LiBa2Mg2Al5N8 in P-1, (100) surface / r2SCAN (remark: about 1.0 eV more on a face of like energy) / electron affinity χ from a semilocal functional: -0.23 eV / semilocal IP: 2.62 eV
Mg3(BO3)2 in Pnnm / a hybrid's calculation of manganese's light (HSE06 ΔSCF on r2SCAN+U's structure, scaled to measurement) / Mn²⁺ emission energy: 1.78 eV
Ti2Co2GeTe in Pmc21 / r2SCAN (remark: the magnetic order is undecided) / maximum magnetic moment on an individual atom: 0.39 μB / saturation magnetization: 0.00 T / absolute DOS spin polarization at EF: 0.00 % / FM stabilisation energy against the most favourable competing order: -1 meV per magnetic atom
Cu2CdSnSeS3 in Cm / r2SCAN / ρ_calc: 5.04 g/cm3 / decomposition energy ΔEd (compound minus competing phases): 18 meV per atom / energy of cohesion: 3.43 eV/atom
Tb4Zr2N5 (terbium zirconium nitride) in P-3m1, (01-13) surface / r2SCAN / γ_surf: 1.24 J/m2
Ca(HSO4)2 in P-1 / r2SCAN+rVV10 / ρ_calc: 2.40 g/cm3 / decomposition energy ΔEd (compound minus competing phases): 25 meV per atom / energy of cohesion: 4.53 eV/atom
SnV2I6 (tin vanadium iodide) in P-31m, (0001) surface / r2SCAN+rVV10 / ionization potential (IP): 4.99 eV
WP (tungsten phosphide) in P-6m2 / r2SCAN / shear modulus: 156 GPa / Young's modulus (Y): 388 GPa
PtRhO4 (platinum rhodium oxide) in P2/m / r2SCAN / shear modulus: 97 GPa / Young's modulus (Y): 256 GPa
Zr3Fe5Al intermetallic in P63/mmc / r2SCAN (remark: the magnetic order is undecided) / maximum magnetic moment on an individual atom: 2.68 μB / saturation magnetization: 0.31 T / absolute DOS spin polarization at EF: 9 % / FM stabilisation energy against the most favourable competing order: -9 meV per magnetic atom
Nb4O5N3 in Cm / r2SCAN / formation enthalpy: -2.13 eV/atom
TiTa2C3 (titanium tantalum carbide) in Immm / r2SCAN / total magnetic moment per atom: 0.00 μ_B/atom
Tb3NiAlO7 (terbium nickel aluminum oxide) in P63 / r2SCAN+U (remark: 4f moments left out; the magnetic order is undecided) / maximum magnetic moment on an individual atom: 1.62 μB / saturation magnetization: 0.16 T / FM stabilisation energy against the most favourable competing order: 0.0 meV per magnetic atom
Cs6SbTe5O11F7 in P-1 / r2SCAN+rVV10 / self-trapped hole (STH) level above Ev: 2.63 eV / STH binding energy: 1.07 eV
MgAl6SiAs8 in Pmn21 / the study of doping limits (r2SCAN, against HSE06's band edges) / n-type doping limit (E_CBM − EF): 0.74 eV / p-type dopability limit above the valence band edge: 0.62 eV / doping limit (lesser of n-type and p-type): 0.62 eV
Pt2Al intermetallic in Pnma / RPBE / H adsorption energy (RPBE): -0.34 eV / OH adsorption energy (RPBE): -0.29 eV / ΔE_H* − ΔE_OH* from RPBE: -0.05 eV